compound	symmetry	case	experiment	theory	remark	result
CaBaS2	R-3m, no. 166	+0.8% biaxial strain parallel to (0001)	-	hybrid DFT (HSE06)	-	lowest optical phonon frequency at Γ (imaginary shown as negative) 104.3 cm⁻¹
SnPbTeSe	P21/m, no. 11	applied [100]–[010] shear of +2.4%	-	DFT (r2SCAN)	without LO-TO splitting	highest-frequency Γ mode without LO–TO splitting 124 cm⁻¹
Al2InB2As5	Cm	-	-	DFT (r2SCAN)	-	electron band mass 0.31 m₀
HgBiAs	R3m	-	-	DFT (PBEsol)	-	ρ_calc 9.743 g/cc; average nearest-neighbor distance 2.881 Å; lattice parameter along the a axis 4.019 Å; lattice constant c 17.71 Å; ⟨d_NN⟩ (Bi site, 3-fold coordination) 2.818 Å
Ca2OS	R-3m, no. 166	-	-	DFT (PBEsol)	-	static ε_r 16.0
Pb2CdSeSTe	Cm	-	-	MACE-MPA-0 (machine-learned potential)	-	volume per atom 28.7 Å³ per atom
T-NbYO4	-	+2.4% biaxial strain parallel to (001)	unstrained NbYO4 (C2/c): optical gap = 4.4 eV (luminescence excitation spectrum)	GLLB-SC	-	theoretical minimum vertical band gap 6.583 eV
WZrSi2	P21/m	on the lattice of WTiSi2	-	DFT (r2SCAN)	-	theoretical E_gap 0.00 eV
Ag4Mg2Si2Se5S3	P1, no. 1	-	-	DFT (PBEsol)	-	polycrystalline longitudinal sound velocity 4.023 km s⁻¹; speed of sound (shear waves, polycrystal) 1.806 km s⁻¹; Debye temperature (elastic) 213.1 K
MgSiO3	R32, no. 155	-	MgSiO3 (Pbca): volume = 10.41 Å³/atom (diffraction)	MS0	-	volume per atom 8.7 Å³ per atom
HgRh2Nb	I4/mmm, no. 139	-	-	hybrid DFT (HSE06)	-	C13 197.1 GPa; C33 319.4 GPa; C44 112.2 GPa; polycrystalline Poisson's ratio ν (Hill average) 0.332; polycrystalline longitudinal sound velocity 5.076 km s⁻¹; speed of sound (shear waves, polycrystal) 2.547 km s⁻¹
MgCaLi2Br5Cl	P1, no. 1	-	-	optB88-vdW	-	volume per atom 25.5 Å³ per atom
Sc3MgIn2	P4/mmm	-	-	DFT (PBEsol)	without LO-TO splitting	highest-frequency Γ mode without LO–TO splitting 263 cm⁻¹
AlLiO2	I-42d, no. 122	-	-	MACE-MPA-0+D3(BJ) (machine-learned potential)	-	lowest optical phonon frequency at Γ (imaginary shown as negative) 287.5 cm⁻¹
TlCd2AgSe4	I-42m, no. 121	-	-	optB88-vdW	-	E_f -0.37 eV per atom
L12 FePd3	Pm-3m	-	-	DFT (PBEsol)	doubtful	Fermi velocity averaged over the Fermi surface 2.740 10⁵ m/s
Ta3TiC2	P3m1, no. 156	-	-	PBEsol+DMFT	-	theoretical E_gap 0.00 eV
CuY2O2	I4/mmm, no. 139	using the Y2AuO2 cell parameters	-	hybrid DFT (HSE06)	-	lowest optical phonon frequency at Γ (imaginary shown as negative) 68.09 cm⁻¹
rock-salt SnTe	Fm-3m	+1% uniaxial strain along [110]	unstrained SnTe (Fm-3m): band gap = 0.3 eV (0 K)	hybrid DFT (HSE06)	-	theoretical E_gap 0.25 eV
InCuZnZr	F-43m, no. 216	-	-	DFT (r2SCAN)	-	λ 0.405; 300 K electron mean free path 6.997 nm
Ge7C9	P3m1, no. 156	-	-	DFT (PBEsol)	-	C44 108.2 GPa; polycrystalline Poisson's ratio ν (Hill average) 0.204; polycrystalline longitudinal sound velocity 8.014 km s⁻¹; speed of sound (shear waves, polycrystal) 4.886 km s⁻¹; Debye temperature (elastic) 715.4 K
FePO	P21/c	-	-	DFT (PBEsol)	-	volume per atom 10.4 Å³ per atom
PdSrH2	R-3m, no. 166	-	-	RPA@r²SCAN	-	E_f -0.51 eV per atom
AcSBr	P4/nmm	-	-	DFT (PBEsol)	-	volume per atom 30.7 Å³ per atom